First-principles data

ordered Ge<sub>0.5</sub>Si<sub>0.5</sub>O<sub>2</sub> (I4<sub>1</sub>md) by HSE06 → net magnetic moment μ 0.0 Bohr magnetons per atom
CoAsP (P21/c) by r²SCAN → enthalpy of formation -0.4 eV/atom
AgLi<sub>3</sub>S<sub>6</sub>Se<sub>2</sub>Y<sub>4</sub> (C2/m) by r²SCAN → D<sub>calc</sub> 4.02 g/cm3, cohesion energy 4.86 eV/atom
Ag2CdGeTe4 (I-4) by HSE06 with spin-orbit coupling → calculated band gap E<sub>g</sub> 0.6 eV
Al<sub>2</sub>O<sub>12</sub>Si<sub>3</sub>Sr<sub>3</sub> (Ia-3d) by r²SCAN → calculated band gap E<sub>g</sub> 5.2 eV
Sn<sub>2</sub>Ti (Fddd) by HSE06 → calculated band gap E<sub>g</sub> 0.0 eV
S<sub>3</sub>Se<sub>4</sub>Ta<sub>21</sub> (Pmm2) by r²SCAN → atomic volume 19 Å3/atom
CuPtZn<sub>2</sub>(112) (I4/mmm), sites: 1 by RPA, on RPBE's structures → RPA adsorption energy of H -0.19 eV
AuIr<sub>2</sub>PdRhZr (C2/m) by r²SCAN → bulk modulus 224 GPa
RbKHfO2(O2) (Pca21) by HSE06 → calculated E<sub>g</sub>^dir 5.60 eV, calculated band gap including spin-orbit coupling 5.59 eV
I<sub>2</sub>InLi (I-42d) by HSE06+D3 → calculated band gap E<sub>g</sub> 2.9 eV
AlBe<sub>2</sub>Ir<sub>3</sub> (P-3m1) by r²SCAN → bulk modulus 259 GPa
ordered Mg<sub>0.25</sub>Cd<sub>0.75</sub>Te (I-42m) by r²SCAN+rVV10 → net magnetic moment μ 0.0 Bohr magnetons per atom
C<sub>8</sub>Hf<sub>4</sub>Sc<sub>6</sub>Te (P2/m) by r²SCAN → net magnetic moment μ 0.0 Bohr magnetons per atom
La<sub>3</sub>Nb<sub>8</sub>O<sub>24</sub>(42-1) (C2/m) by r²SCAN → workfunction 4.6 eV
Cs<sub>2</sub>F<sub>6</sub>NaTl (Fm-3m) by r²SCAN+rVV10 → atomic volume 18 Å3/atom
Ga<sub>5</sub>O<sub>16</sub>Ti<sub>6</sub> (R-3m) by r²SCAN → D<sub>calc</sub> 4.43 g/cm3, E<sub>compound</sub> − E<sub>competing</sub> phases 97 meV per atom, cohesion energy 5.89 eV/atom, N(E<sub>F</sub>) 0.16 per eV per atom
face-centered cubic silver by r²SCAN → atomic volume 17 Å3/atom; vs measured: volume = 17.06 Å³/atom (diffraction)
Re<sub>2</sub>Zr (R-3m) by r²SCAN → enthalpy of formation -0.4 eV/atom
WZ aluminum arsenide(21-30) by r²SCAN+rVV10 → surface energy 0.9 J/m^2
Al<sub>17</sub>As<sub>19</sub>TiZn(2-53) (P1) by r²SCAN (remark: on the second side of (2−53), next to As and Ti) → dissociation barrier of adsorbed H<sub>2</sub> (r2SCAN) 0.34 eV, r²SCAN transition state energy for dissociative chemisorption of H<sub>2</sub> -0.06 eV, final-state energy for H<sub>2</sub> dissociation onto adjacent sites (r2SCAN) -0.57 eV
aluminum tantalate (C2/m) by r²SCANh → atomic volume 12 Å3/atom; vs measured: volume = 11.73 Å³/atom (diffraction)
AsGaGeRu<sub>3</sub> (Amm2) by r²SCAN → atomic volume 14 Å3/atom
zinc tantalate (R3) by GGA-PBEsol → net magnetic moment μ 0.0 Bohr magnetons per atom
Cs4GeTe4 (P-43n) by r²SCAN+rVV10 → bulk modulus 14 GPa
Ca<sub>4</sub>Li<sub>4</sub>S<sub>5</sub>Si<sub>2</sub> (P-3m1) by HSE06 → calculated E<sub>g</sub>^dir 1.57 eV
Al<sub>2</sub>CSi (R-3m) by r²SCAN → enthalpy of formation 0.0 eV/atom
GdO<sub>6</sub>SnTa (P2<sub>1</sub>/c) by r²SCAN → largest atomic magnetic moment 6.84 μ_B, saturation magnetic polarisation J<sub>s</sub> 0.00 T, FM stabilisation energy against the most favourable competing order -1 meV per magnetic atom
CaN<sub>2</sub>Ta(10-14) (R-3m) by r²SCAN → surface energy 1.0 J/m^2
AsSbTe<sub>3</sub> (P3c1), spin-paired calculation by r²SCAN+rVV10 → D<sub>calc</sub> 6.06 g/cm3, cohesion energy 2.71 eV/atom
AuB<sub>2</sub>Cr<sub>2</sub> (I-4m2) by r²SCAN → enthalpy of formation -0.3 eV/atom
N<sub>5</sub>Sc<sub>4</sub>Ti<sub>3</sub> (P6<sub>3</sub>/mmc) by r²SCAN → net magnetic moment μ 0.0 Bohr magnetons per atom